At the DFT-PBEsol level, CdZnSSe [P3m1] shows a calculated lowest direct band-gap energy E_dir of 0.465 eV. Experimentally, Cd0.5Zn0.5S0.5Se0.5 (wurtzite, P63mc) has a band gap of 2.45 eV (film, 300 K, optical transmission).

At the DFT (LDA) level, a film, in (010) orientation, of ordered TaAs0.5P0.5 (~8 Å thick ({100} of the parent tetragonal lattice)) shows an a of 3.328 Å, a unit cell dimension b of 11.37 Å, an average nearest-neighbor distance of 2.493 Å and an out-of-plane distance between the outermost atoms of 6.974 Å.

At the DFT-HSE06 level, the (110) surface of KRbAu2 [Fm-3m] (14.5 Å film) shows a calculated bandgap of 0.7 eV.

According to DFT-PBE, a 2D slab of YCl (yttrium monochloride) [R-3m, rhombohedral] (2 monolayers) has a N(E) within ~0.2 eV of EF of 1.592 states/eV per atom.